Simulation summary

At the DFT (PBEsol) level, ordered MgS0.25Se0.75 [Cc, #9] shows an E_f of -1.27 eV atom⁻¹.
At the vdW-DF-C09 level, double perovskite Ba2LiReO6 (remark: doubtful: it includes the strain energy of another functional's geometry) shows an E_f of -2.74 eV atom⁻¹.
According to DFT (PBE), HfSn5O6 [P-6, #174] (remark: doubtful: it includes the strain energy of another functional's geometry) has an E_f of -1.35 eV atom⁻¹.
At the PBE+U level, Sr4MnTaO8 [Cmmm, #65] shows an E_f of -3.13 eV atom⁻¹.
According to MACE-MPA-0 (machine-learned potential), LiCuO [Cmme, #67] has an E_f of -1.14 eV atom⁻¹. In experiments on LiCuO (I4/mmm), the formation enthalpy is -391.1 kJ/mol (powder, 298 K, HCl solution calorimetry at room temperature).
At the rev-vdW-DF2 level, PbTiO2Se [Pmm2] shows an E_f of -1.81 eV atom⁻¹.
At the DFT-LDA level, CrFeSb2 [P-3m1, #164] (remark: doubtful: it includes the strain energy of another functional's geometry) shows an E_f of 0.30 eV atom⁻¹.
According to WC, Cu2NiSn [F-43m, #216] has an E_f of -0.07 eV atom⁻¹. Measurements on Cu2NiSn (alloy, Fm-3m) find a formation enthalpy of -56.39 kJ/mol (298 K, tin solution drop calorimetry).
At the PET-OMAD-S (machine-learned potential) level, Ta3MoVC5 [R3m, #160] shows an E_f of -0.49 eV atom⁻¹.
At the DFT (PBE) level, a sheet of MoZrS4 shows an E_f of -1.04 eV atom⁻¹.
According to PET-MAD-S 1.6 (machine-learned potential), SiIn [I-4m2, #119] has an E_f of 0.44 eV atom⁻¹.
According to PBE+U, EuBi2S4 [Pnma, #62] has an E_f of -1.16 eV atom⁻¹.